First-principles data

| crystal | space group | observed | theory | V/N [Å3/atom] |
|---|---|---|---|---|
| Co2Si | Fm-3m | Co2Si (Pnma): volume 10.89 Å³/atom (diffraction) | r2SCAN meta-GGA | 11.9 |
| Cs3KSe4 | Immm | - | r²SCAN+rVV10 | 41.6 |
| NbS4 | P4/mcc | - | r2SCAN meta-GGA | 18.9 |
| Ca4Ir6O19 | I23 | - | r2SCAN meta-GGA | 12.9 |
| Bi2FeCrO6 | P21 | - | r²SCAN+U | 12.1 |
| MnGaAl2Sb3Se | R3m | - | HSE06 hybrid DFT | 28.5 |
| LiLaY2 | R-3m | - | r2SCAN meta-GGA | 32.0 |
| SmScS3 | Pnma | - | HSE06+D3 | 20.0 |
| Ni3Si2 | Pmmn | - | r2SCAN meta-GGA | 11.4 |
| beta-Bi2O3 | - | volume 16.88 Å³/atom (diffraction) | r²SCAN+rVV10 | 16.7 |
| TiTa5W5B2 | Amm2 | - | r2SCAN meta-GGA | 14.9 |
| InTaO3 | Fd-3m | - | r2SCAN meta-GGA | 14.8 |
| SrPo4Te3 | Pm-3m | - | DFT (PBEsol) | 34.9 |
| Co2Pt6BeSi3 | F-43m | - | r2SCAN meta-GGA | 14.2 |
| PdBi2 | I4/mmm | volume 24.46 Å³/atom (diffraction) | r²SCAN+rVV10 | 24.6 |
| Pd2Se2S | Pmmn | - | r²SCAN+rVV10 | 22.2 |